Simulation summary

Mo1 Ni1 Ti2 (P4/mmm) | MS-PBEl | electronic density of states near the Fermi level (within about 0.4 eV): 0.892 states/eV per atom
PdSi7O16 (P1), middle pair | SevenNet-l3i5 (machine-learned potential) (remark: doubtful: the cells may differ in a second way, such as a distortion that only some of them made, so their differences needn't come from the stated change) | pairwise interaction energy ΔE_int (positive = repulsive): -0.166 eV
Cd1 K1 Sn1 Te4 Tl1(0 1 0) surface (I222), 16.8 Å film | vdW-DF-cx | calculated smallest direct gap: 1.287 eV
F6 Na2 Ti1 (P-31m) | HSE06 | calculated energy band gap: 7.2 eV
O2 Rb1 Sc1(1 1 0) surface (I-42d), 6.3 Å film | r²SCAN+D3(BJ) | calculated smallest direct gap: 3.147 eV
Cd2 P4 Si1 Sn1(1 0 0) surface (I-4), 14.4 Å film | MS1 | E_vac − E_CBM: 3.8 eV
F6 K1 Mn1 Rb1(1 1 0) surface (F-43m), 11.8 Å film | HSE06 | ionisation energy: 9.7 eV
Ba1 Ni3 (R-3m) | HISS | electronic density of states near the Fermi level (within about 0.2 eV): 0.513 states/eV per atom | mean Fermi velocity ⟨vF⟩: 5.010 10⁵ m/s
rutile TiO2 | TM | volume per atom: 11 A^3/atom [expt.: volume = 10.41 Å³/atom (diffraction)]
La2AlGe2 (P4/mbm), neutral H interstitial, 30-atom cell, from the pure elements | r2SCAN | energy of formation: -0.2 eV
Au2 Ga4 Sr3(0 1 0) surface (C2/m), 9.0 Å film | MACE-MPA-0 (machine-learned potential) | specific surface energy: 0.7 J/m²
Ba1 Ce1 N2 (P6_3/mmc), V_Ce⁰ center, 32-atom cell, from the pure elements | HSE06 (remark: doubtful: it includes the strain energy of another functional's geometry) | energy of formation: 11.1 eV
Fe1 Nb2 S3 Te3 (Cm) | HSE06 | net magnetic moment μ: 0.3 μB per atom
B1 Cu1 S2 (I-42d), Pt_B center, 1 in 8 | HSE06 (remark: doubtful: it includes the strain energy of another functional's geometry) | ΔE_sub: 2.2 eV
Br3 Cs1 Pb1 (P4/mbm) | LDA | calculated energy band gap: 1.7 eV
Bi1 Pd1 Pt8 Sc2 (I4/mmm), far pair | r²SCAN+SOC (remark: doubtful: it includes the strain energy of another functional's geometry) | pairwise interaction energy ΔE_int (positive = repulsive): -0.025 eV
Rb1 Sb1 Te2 (R-3m), V_Te⁰ center, 28-atom cell, from the pure elements | optB88-vdW (remark: doubtful: it includes the strain energy of another functional's geometry) | energy of formation: 2.1 eV
NaH3Si2O6 (Fdd2) | PBEsol | volume per atom: 11 A^3/atom [expt.: volume = 10.89 Å³/atom (diffraction)]
Al1 In3 N8 Sc4 (Pm) | HSE06 | calculated largest Eg near the Fermi energy: 2.279 eV | calculated occupied-unoccupied gap: 2.279 eV
Au5 Zn2 (C2/c) | SevenNet-0 (machine-learned potential) | G_Hill: 9.42 GPa | Young's modulus (Voigt–Reuss–Hill average): 27.46 GPa | isotropic Poisson ratio (VRH): 0.458 | longitudinal wave velocity of the polycrystalline aggregate: 2.805 km/s | transverse sound velocity vt of the polycrystalline aggregate: 0.784 km/s | Debye temperature derived from elastic moduli: 103.0 K
Ge1 Pd1 Ti1 (P-6m2), Ti_Pd⁰ center, 36-atom cell | PBEsol | electronic density of states near the Fermi level (within about 0.4 eV): 0.697 states/eV per atom
Cr5 S8 (C2/m), O_S center (site 2 of 3), 1 in 16 | r²SCAN+rVV10 (remark: not the ground state; doubtful: it includes the strain energy of another functional's geometry) | ΔE_sub: -1.6 eV
La3 N3 Ni2 Sb2 (I4/mmm) | r²SCAN+rVV10 | electronic density of states near the Fermi level (within about 0.4 eV): 0.272 states/eV per atom
Au3 Pd4 Sn1 (I4/mmm) | rev-vdW-DF2 | electronic density of states near the Fermi level (within about 0.2 eV): 0.384 states/eV per atom
Al2 As4 Ga5 Sb3 (Cm), S_As center (site 4 of 4), 1 in 12 | HSE06 | calculated occupied-unoccupied gap: 0.000 eV
Ca1 La2 Pd1 Pt2 Sn3(1 1 0) surface (Amm2), 7.9 Å film | HSE06 (remark: doubtful) | electronic density of states near the Fermi level (within about 0.2 eV): 0.435 states/eV per atom
Ca5 Mg1 (P4/mmm) | SevenNet-l3i5 (machine-learned potential) (remark: doubtful: it relaxed to a cell whose proportions differ from the given one's by over 8%) | B0: 18 GPa
ilmenite-type ZnSnO3 (R-3), Cd substituting for Sn, 7.14% Cd | GW (G0W0@r²SCAN) (remark: doubtful) | calculated largest Eg near the Fermi energy: 1.663 eV [expt.: undoped ZnSnO3 (R-3): band gap = 3.7 eV (powder, optical absorption)]
Cs1 In2 O2 Rb1(0 1 0) surface (Cm), 7.1 Å film | r2SCAN (remark: doubtful: the cells may differ in a second way, such as a distortion that only some of them made, so their differences needn't come from the stated change) | E_vac − E_CBM: 2.1 eV
Sc4Rh7Ge6 (Im-3m), Hf substituting for Sc, 1 in 8 | r²SCAN+D3(BJ)+SOC | ΔE_sub: 0.4 eV
B1 Mg2(11-20) surface (P-3m1), 7.8 Å film | PBEsol | specific surface energy: 1.2 J/m²
As2 Ga6 In1 P5 (R3m), V_Ga⁰ center (site 3 of 6), 42-atom cell | HSE06 (remark: doubtful) | total magnetic moment per cell: 0.500 μB | maximum site-projected spin moment: 0.069 μB